PET-OMAD-S (machine-learned potential) gives Al2CaTe4 (No. 97) (remark: without LO-TO splitting) a highest optical phonon frequency at Γ of 337 1/cm.
DFT (PBEsol) predicts that Ga4N2PSb (No. 160) (remark: doubtful: the cells may differ in a second way, such as a distortion that only some of them made, so their differences needn't come from the stated change; without LO-TO splitting) has a highest optical phonon frequency at Γ of 677 1/cm.
SevenNet-0 (machine-learned potential) gives C5V2W3 (No. 187) (remark: without LO-TO splitting) a highest optical phonon frequency at Γ of 708 1/cm.
SevenNet-0 (machine-learned potential) gives Ba4Cu (No. 221) (using the Ba4Pt cell parameters) (remark: without LO-TO splitting) a highest optical phonon frequency at Γ of 101 1/cm.
r2SCAN meta-GGA gives NiAs-type CuSn ((10-10)-plane biaxial strain: +2.4%, cell clamped out of plane) (remark: without LO-TO splitting) a highest optical phonon frequency at Γ of 197 1/cm.
r2SCAN meta-GGA predicts that CuNiRhZr (No. 47) (remark: without LO-TO splitting) has a highest optical phonon frequency at Γ of 239 1/cm.
rVV10 gives Hf2S3Se5Zr2 (No. 156) (remark: without LO-TO splitting) a highest optical phonon frequency at Γ of 306 1/cm.
r2SCAN meta-GGA predicts that CuHfInSe3 (No. 63) (remark: without LO-TO splitting) has a highest optical phonon frequency at Γ of 213 1/cm.
HSE06 hybrid DFT gives Cl3Cs2Tl (No. 71) (remark: without LO-TO splitting) a highest optical phonon frequency at Γ of 122 1/cm.
HSE12 predicts that Co3Ti4W (No. 123) (remark: without LO-TO splitting) has a highest optical phonon frequency at Γ of 324 1/cm.
r2SCAN meta-GGA predicts that scheelite-type GeO4Zr (ε_biax = +4.5% in the (001) plane) (remark: without LO-TO splitting) has a highest optical phonon frequency at Γ of 729 1/cm. When unstrained GeO4Zr (I41/a) is measured, the highest zone-centre phonon is 802 cm⁻¹ (powder, Raman spectroscopy).
PET-MAD-S 1.6+D3(BJ) (machine-learned potential) predicts that Hf2PtS5Se (P3m1) (+2% uniaxial strain along [1-100]) (remark: without LO-TO splitting) has a highest optical phonon frequency at Γ of 337 1/cm.
DFT (PBEsol) gives Be3HgSe3Te (No. 156) (remark: without LO-TO splitting) a highest optical phonon frequency at Γ of 537 1/cm.
AM05 gives BaRbSb (No. 194) (remark: without LO-TO splitting) a highest optical phonon frequency at Γ of 106 1/cm.
HSE03+SOC gives MnTa2 (No. 139) (remark: without LO-TO splitting) a highest optical phonon frequency at Γ of 279 1/cm.
SevenNet-l3i5 (machine-learned potential) gives Cl4Cs2F2Ge (No. 139) (remark: without LO-TO splitting) a highest optical phonon frequency at Γ of 530 1/cm.
r2SCAN+rVV10 gives BrGeI (No. 12) (remark: without LO-TO splitting) a highest optical phonon frequency at Γ of 189 1/cm.
PET-OMat-S (machine-learned potential) predicts that PdCu2 (C2/m) (remark: without LO-TO splitting) has a highest optical phonon frequency at Γ of 234 1/cm.
DFT (PBEsol) predicts that AgTiZr (No. 123) (remark: without LO-TO splitting) has a highest optical phonon frequency at Γ of 254 1/cm.
HSE06 hybrid DFT gives Se3SiTl2 (No. 2) (remark: without LO-TO splitting) a highest optical phonon frequency at Γ of 465 1/cm.
HSE06 hybrid DFT gives Sr3CuAg2As3 (R32) (at 6 GPa) (remark: without LO-TO splitting) a highest optical phonon frequency at Γ of 247 1/cm.
DFT (PBEsol) gives Al6CuRu2 (No. 164) (remark: without LO-TO splitting) a highest optical phonon frequency at Γ of 321 1/cm.
BEEF-vdW gives Ga2Se3TeTl2 (No. 160) (remark: without LO-TO splitting) a highest optical phonon frequency at Γ of 263 1/cm.
DFT (PBEsol) gives SSe2Sn4Te (No. 12) (remark: without LO-TO splitting) a highest optical phonon frequency at Γ of 169 1/cm.